Simulation summary

Calculations on CaC2-type BaO$_2$ (strained +1.2% in shear between [001] and [110]) with PBEsol0 yield a theoretical energy band gap of 4.44 eV. With r²SCAN, we obtain for Mg$_2$SiO$_4$ in P$\bar{3}$m1 (uniaxially strained by +2.4% along [1$\bar{1}$00], zero transverse strain) (remark: without LO-TO splitting) an ω$_{max}$(Γ) of 972 cm-1. Experiment gives unstrained Mg2SiO4 (spinel, Fd-3m) a highest zone-centre phonon of 837 cm⁻¹ (powder, micro-Raman).